GGA-PBE run on Mo1 Re1 W6 (Pmmm, #47), (2,2) superlattice finished: volume per atom = 16.2 Å³ per atom
rVV10 run on WSeTe, sheet, two layers, turned 180°, Se over Te (remark: doubtful) finished: ionisation energy = 4.16 eV
PW91 run on TaTiB4 (P6/mmm), 1 + 1 superlattice finished: density of states within about 0.4 eV of the Fermi energy = 0.230 states/eV per atom
PBE+D3(BJ) run on Pd1 Pt1 Se2 Te2 (P2/m, #10), (1,1) superlattice finished: density of states within about 0.4 eV of the Fermi energy = 0.412 states/eV per atom
DFT-LDA run on MgZnSe2 (Pmc21), 1 + 1 superlattice finished: directionally averaged hole effective mass (harmonic mean) = 0.367 m0
r2SCAN+rVV10 run on Fe1 Mn1 Si4 W2 (Pmc2₁, #26), (2,2) superlattice (remark: doubtful: it includes the strain energy of another functional's geometry) finished: formation energy from the elements = 0.02 eV atom⁻¹
PET-MAD-S 1.6 (machine-learned potential) run on Ti₂InN MAX phase finished: formation energy from the elements = -1.25 eV atom⁻¹
GGA-PBEsol run on Al1 Ga1 In2 Sb4 (Pm, #6), (1,1) superlattice finished: formation energy from the elements = -0.07 eV atom⁻¹
PBE+D3(BJ) run on Ge1 S3 Se1 Sn1 (P3m1, #156), (1,1) superlattice finished: formation energy from the elements = -0.34 eV atom⁻¹
PW91 run on As2 Cd2 I2 Mg1 Zn1 (Pm, #6), (2,2) superlattice finished: theoretical energy gap = 0.00 eV
PET-OMat-S (machine-learned potential) run on Co1 Mn1 O6 Ru2 (R3, #146), (1,1) superlattice (remark: not the ground state) finished: volume per atom = 10.8 Å³ per atom
MACE-MPA-0 (machine-learned potential) run on Nb1 Sc1 (P3̄m1, #164), (4,4) superlattice finished: volume per atom = 21.4 Å³ per atom
LAK run on Bi2 Se2 Te1, atomically thin sheet, bilayer, parallel stacking, Se over Se finished: theoretical minimum direct band gap = 1.553 eV
PBEsol0 run on Al1 In1 N3 Sc1 (Cm, #8) finished: theoretical energy gap = 3.54 eV
SCAN run on S2 Ti1, atomically thin sheet, 2L, θ = 180°, S atop S finished: ionisation energy = 5.95 eV
GGA-PBE run on ordered Hf₀.₅Ti₀.₅N (P3̄m1, #164) finished: theoretical energy gap = 0.00 eV
GGA-PBEsol run on AgGaO2 (P3m1) (remark: doubtful) finished: density of states within about 0.4 eV of the Fermi energy = 0.184 states/eV per atom
DFT-LDA run on CaF2-type CoSi₂ finished: volume per atom = 12.3 Å³ per atom; vs measured: volume = 12.87 Å³/atom (diffraction)
r2SCAN+rVV10 run on O3 P1 V1, atomically thin sheet, 2L, θ = 180°, O atop O (remark: doubtful: the cells may be in different spin or electronic states, so their differences needn't come from the stated change) finished: total magnetic moment per atom = 0.60 Bohr magnetons per atom
rev-vdW-DF2 run on Mo1 Te2, atomically thin sheet, bilayer, parallel stacking, Te over Te finished: electron affinity χ = 4.01 eV
GGA-PBEsol run on rutile HfO₂ finished: volume per atom = 12.5 Å³ per atom; vs measured: HfO2 (P21/c): volume = 11.53 Å³/atom (diffraction)
PET-MAD-S 1.6 (machine-learned potential) run on Cd2 Hf1 Pd2 Ti1 Zn2 (Pmm2, #25), (1,1) superlattice (remark: doubtful) finished: formation energy from the elements = -0.25 eV atom⁻¹
HSE run on Bi1 Ge2 Sb1 Se5, atomically thin sheet, bilayer, one layer rotated by 180°, Se over deeper-lying Se (remark: doubtful) finished: ionisation energy = 5.36 eV
GGA-PBEsol run on C1 Hf1 N1 Zr1 (P6̄m2, #187), (4,4) superlattice finished: density of states within about 0.4 eV of the Fermi energy = 0.245 states/eV per atom